Calculated properties

Q: What does r2SCAN+U+rVV10 give for BeCuF4 (P2_1/c, no. 14)?
A: The theoretical bandgap is 3.2 eV.

Q: What does HSE06 hybrid DFT give for Cr2O3 (R-3c)?
A: The theoretical bandgap is 4.5 eV.
Measurements on Cr2O3 (R-3c) find a band gap of 3.4 eV.

Q: What does HSE06 hybrid DFT give for stannite Cu2CdGeSe4 (I-42m)?
A: The theoretical bandgap is 0.8 eV.
When it is measured, the band gap is 1.29 eV (300 K).

Task: estimate the HSE06 hybrid DFT result for Ag3Au3Ge10P12 (C2).
Answer: theoretical bandgap 0.8 eV